Calculated properties

| Compound | Symmetry | Case | Functional | Computed direct band gap [eV] | measured |
|---|---|---|---|---|---|
| rock-salt MgSe | - | - | HSE06@PBE | 3.381 | MgSe (zinc blende, F-43m): band gap = 4.05 eV (300 K) |
| InPS4 | #82 | +1.5% biaxial strain in the (100) plane | HSE06@PBE | 3.495 | unstrained InPS4 (I-4): band gap = 3.44 eV |
| Mg4As2O9 | #165 | - | HSE06 | 4.936 | - |
| Ga3PAs2 | #156 | - | optB86b-vdW | 0.453 | - |
| K2PtC2 | P-3m1 | +3.6% shear strain between [11-20] and [1-100] | HSE06@PBE | 1.652 | - |
| Li2ScAsS4 | #12 | - | PBE | 1.885 | - |
| rorisite (CaFCl) | - | - | PBE | 5.651 | - |
| ordered AlP0.5As0.5 | #31 | +1.6% biaxial strain in the (001) plane, other dimensions held | LDA | 1.533 | - |